First-principles data

According to r²SCAN+rVV10, PdTl$_2$As (0001) [R3m] has an energy of adsorption of CO using the density functional chosen for this attempt of -0.12 eV.
According to HSE06, ordered Hf$_{0.5}$Ti$_{0.5}$O$_2$ [P2$_1$2$_1$2] has a total (electronic + ionic) dielectric constant of 73.6. When Hf0.5Ti0.5O2 (alloy, Pbcn) is measured, the static permittivity is 33 (293 K, dielectric measurement at 1 kHz).
According to HSE06, Ba$_{15}$CaZr$_4$Ti$_{12}$O$_{48}$ [R3m] has a calculated band-gap energy (incl. SOC) of 4.25 eV, a crystallographic density D$_x$ of 5.93 g/cm³ and a formation energy with respect to competing phases of 7 meV atom⁻¹.
At the r²SCAN+rVV10 level, LiMn2I6 [P-31m] shows a max. atomic moment of 4.35 μ_B, a magnetization of 0.36 T, a Fermi-level spin polarization magnitude of 100 % and an E(lowest non-FM order) − E(FM) of 5 meV per magnetic atom.
According to r²SCAN+rVV10, CuInSiSe$_4$ [I$\bar{4}$] has a crystallographic density D$_x$ of 5.03 g/cm³, a formation energy with respect to competing phases of -2 meV atom⁻¹ and a cohesion energy of 3.72 eV/atom.
According to r²SCAN0, Ca$_7$Cd(O$_2$)$_8$ [P1] has an E$_f$ of -1.92 eV/atom.
At the r2SCAN level, In$_2$AlP$_3$ (100) [I$\bar{4}$m2] shows a surface energy per unit area of 0.81 J m-2.
According to r2SCAN, the (001) surface of MnFe2Ge3 [Cmmm] has a ΔE_H* (r2SCAN) of -0.83 eV, a ΔE_N* (r2SCAN) of -0.11 eV and a hydrogen adsorption energy minus nitrogen adsorption energy with the r2SCAN meta-GGA functional of -0.73 eV.
At the r²SCAN+rVV10 level, KSO$_2$Br [Pmmn] shows an atomic volume of 21.8 Å³ per atom.
At the r2SCAN level, Sc$_4$AsSe$_3$ [I4/mmm] shows a bulk modulus K of 88 GPa.
According to the study of doping limits (r²SCAN, against HSE06's band edges), Cu$_2$MgSnTe$_4$ [I$\bar{4}$2m] has an n-type dopability limit below the conduction-band minimum (CBM) of 0.40 eV, a p-type pinning energy relative to the VBM of 0.05 eV and a lesser of the p-type doping limit above E$_V$ and the n-type doping limit below E$_C$ of 0.05 eV.
At the an optimally tuned hybrid (PBE-based, with a spin-orbit correction) level, double perovskite Ba$_2$YBiO$_6$ [Fm$\bar{3}$m] shows an excess of the minimum direct energy gap over E$_g$ as predicted by the optimally tuned hybrid of 0.00 eV.
According to G0W0 with spin-orbit coupling, RbLaSe2 [R-3m] has a calculated bandgap energy of 3.50 eV.
According to r2SCAN, Ti$_5$Sb$_3$ (10$\bar{1}$2) [P6$_3$/mcm] has a work function of 4.08 eV.
At the r2SCAN level, Pd$_8$Sn [I4/mmm] shows an E$_f$ of -0.24 eV/atom.
At the the study of a defect (r²SCAN, against HSE06's band edges) level, Si$_\text{P}$ in BeGeAsP [Cc] shows an E$_f$(defect) at E$_F$ = (E$_V$ + E$_C$)/2 for the most favorable chemical potentials of 1.47 eV.